Calculated properties

TlGaBi2 in P4/mmm by revPBE => cell volume per atom 31.2 Å³/atom
CdHgSSe in P3m1, -3% biaxial strain in the (0001) plane by B3LYP => theoretical energy band gap 0.99 eV
Li2Sn2C3 in R3m, at 4 GPa by PBEsol => DOS near E_F (about ±0.2 eV) 0.313 states/eV per atom
ZrSn2GeO8 in Cmm2 by r2SCAN => cell volume per atom 11.6 Å³/atom
Ca2BiVO6 in I4/m by PET-OMat-S (machine-learned potential) => cell volume per atom 13.4 Å³/atom
In2Ga2P3Sb in Amm2, +3% biaxial strain in the (010) plane by MACE-MPA-0 (machine-learned potential) => elastic strain energy 15.97 meV atom⁻¹, half-trace of the in-plane stress tensor (compression negative) 3.248 GPa
cubic SrVO3 in Pm-3m, no spin by PBEsol => DOS near E_F (about ±0.4 eV) 0.335 states/eV per atom
MnFe2 in Cmmm, +1% biaxial strain in the (001) plane by LDA => DOS near E_F (about ±0.2 eV) 1.352 states/eV per atom, spin polarization near the Fermi level 47.20 %, max. atomic spin moment m_s 2.197 μ_B
Rb3TiF6 in I4/mmm by PBEsol => ΔE_f -2.97 eV atom⁻¹
PbSn4Te5 in I4/mmm by optB88-vdW => cell volume per atom 34.8 Å³/atom
hcp hafnium metal in P6_3/mmc, at 3 GPa by PBEsol => DOS near E_F (about ±0.2 eV) 0.784 states/eV per atom, mean carrier speed at the Fermi energy 3.524 10⁵ m/s, isotropically averaged Drude plasma energy 4.326 eV, basal-plane Drude plasma energy ħω_p 4.224 eV, ħω_p,c 4.521 eV, ⟨ρλ⟩ (orientational average) 13.38 10⁻¹⁶ Ω m²
VZrTi2N4 in C2/m by SevenNet-l3i5 (machine-learned potential) => ΔE_f -1.53 eV atom⁻¹
orthorhombic tridymite (silicon(IV) oxide) in C222_1 by GW (G0W0@PBE) => theoretical direct gap E_g,dir 8.659 eV [lab value: SiO2 (P42/mnm): optical gap = 8.75 eV (single crystal, 290 K, optical absorption threshold)]
KLaTiO4 in I4mm by PBEsol => theoretical direct gap E_g,dir 2.041 eV [lab value: KLaTiO4 (P4/nmm): band gap = 4.09 eV (powder)]
KBiHf2O6 in Pmm2, +3% uniaxial strain along [100] by PBE => theoretical direct gap E_g,dir 3.279 eV
cubic monostrontium ruthenate in Pm-3m by PBEsol => DOS near E_F (about ±0.2 eV) 0.609 states/eV per atom, spin polarization near the Fermi level 9.12 %, max. atomic spin moment m_s 0.924 μ_B [lab value: SrRuO3 (perovskite, Pnma): ordered moment = 1.4 μB (for Ru, neutron diffraction)]
WMoS2Se2 in Cm, +2.4% uniaxial strain along [001] by GFN1-xTB (tight binding) => electron band mass 1.01 mₑ
BP in P63/mmc by LDA => incompressibility 74 GPa [lab value: BP (F-43m): bulk modulus = 173 GPa]
MgCuO2 in P-6m2 by r2SCAN => lattice parameter a 3.505 Å, cell parameter along the c axis 4.069 Å, density ρ 4.597 g/cm3
YFe10Ge2 in Immm by PBE => lattice parameter a 4.770 Å, b lattice parameter 8.414 Å, cell parameter along the c axis 8.495 Å
Ga4PAs2Sb in Cm by PBEsol (remark: doubtful) => Debye temperature (elastic) 320.2 K
zinc-blende AlP in F-43m, +1.5% uniaxial strain along [001] by GFN1-xTB (tight binding) => cell volume per atom 21.6 Å³/atom
Mo2VN3 in P-3m1, at 1.5 GPa by PET-OMat-S (machine-learned potential) (remark: doubtful: it relaxed to a cell whose proportions differ from the given one's by over 8%) => cell volume per atom 9.7 Å³/atom
ZnCoNiO4 in Imma by PBE => density ρ 5.912 g/cm3, average nearest-neighbor distance 1.924 Å, lattice parameter a 5.732 Å, b lattice parameter 5.767 Å, cell parameter along the c axis 8.396 Å, avg. NN distance at the Co site (6 neighbors) 1.916 Å
InAl2P2As in P3m1 by PBE => cell volume per atom 23.5 Å³/atom
Zr4RuPt3Si4 in Pm, +1% uniaxial strain along [010] by SevenNet-0 (machine-learned potential) => elastic strain energy 0.407 meV atom⁻¹, applied uniaxial stress (σ > 0 for tension) 0.762 GPa
MgCaO2 in R-3m by PBE+D3 => direction-averaged hole mass m_h (harmonic mean) 0.898 mₑ
ReMoO6 in P4/nmm by revPBE (remark: doubtful: it includes the strain energy of another functional's geometry) => ΔE_f -1.63 eV atom⁻¹
Pb3HfTi2O9 in Pmm2 by PW91 (remark: doubtful) => direction-averaged hole mass m_h (harmonic mean) 0.526 mₑ
MoRu2Ir2Al4 in P3m1, +3% uniaxial strain along [0001] by r2SCAN => lattice parameter a 4.038 Å, cell parameter along the c axis 10.79 Å, density ρ 8.614 g/cm3, average nearest-neighbor distance 2.492 Å, shortest Mo–neighbor distance in the first coordination shell 2.489 Å, maximum distance from Mo to its first-shell neighbors 2.702 Å
CaCdAsBr in P-6m2, on the lattice of CaCdAsCl by PBEsol => average nearest-neighbor distance 2.679 Å, avg. NN distance at the Br site (5 neighbors) 2.805 Å
Ti8C5 in R-3m, -1% biaxial strain in the (11-20) plane by PBEsol => lattice parameter a 6.037 Å, cell parameter along the c axis 14.58 Å, density ρ 4.759 g/cm3, average nearest-neighbor distance 2.086 Å, shortest C–neighbor distance in the first coordination shell 2.075 Å, maximum distance from C to its first-shell neighbors 2.144 Å [lab value: unstrained Ti8C5 (trigonal ordered, R-3m): a = 6.115, c = 14.9 Å]